Formula	Symmetry	System	Functional	Volume per atom [Å³/atom]	experimental value
BiVO4	P4/nbm, no. 125	-1% biaxial strain in the (001) plane	PBEsol	12.3	unstrained BiVO4 (Pbcn): volume = 13.46 Å³/atom (diffraction)
Al3P2As	P3m1, no. 156	-2.4% uniaxial strain along [0001]	MACE-MPA-0+D3(BJ) (machine-learned potential)	20.7	-
Ta5Ge3	I4/mcm	+0.5% uniaxial strain along [110]	PBE	16.8	-
ScGe2SbTe5	P3m1, no. 156	+2.4% biaxial strain in the (0001) plane	LDA	28.0	-
zinc blende CuCl	F-43m, no. 216	-	SevenNet-0+D3(BJ) (machine-learned potential)	19.0	volume = 19.90 Å³/atom (diffraction)
WMoN2	P3m1	-1.5% biaxial strain in the (10-10) plane	PET-OMAD-S (machine-learned potential)	11.4	-
Na6ZnS4	P63mc, no. 186	-	PET-OMAD-S (machine-learned potential)	21.3	-
ordered Ti0.5Zr0.5Se2	R-3m, no. 166	at 10 GPa	r2SCAN	19.1	Ti0.5Zr0.5Se2 (P2/m) at ambient pressure: volume = 23.13 Å³/atom (diffraction)
Sc2Ge2Se5	P-3m1, no. 164	-	vdW-DF-C09	23.5	-
TiNbC2	P4/mmm	at 3 GPa	revPBE	10.7	-
NaInO	F-43m, no. 216	-	PBE	19.2	-
MoRu2Ir2Al4	P3m1, no. 156	+3% uniaxial strain along [0001]	PBEsol	16.7	-
CsCuO	Cmcm, no. 63	-	PBEsol	25.2	volume = 25.60 Å³/atom (diffraction)
Bi2Si3O9	P63/m	-	PBE+D3(BJ)	13.9	-
In2Cd3SnO8	Cm, no. 8	-	LDA	14.0	-
NbSTe	F-43m, no. 216	-	PBE	25.3	-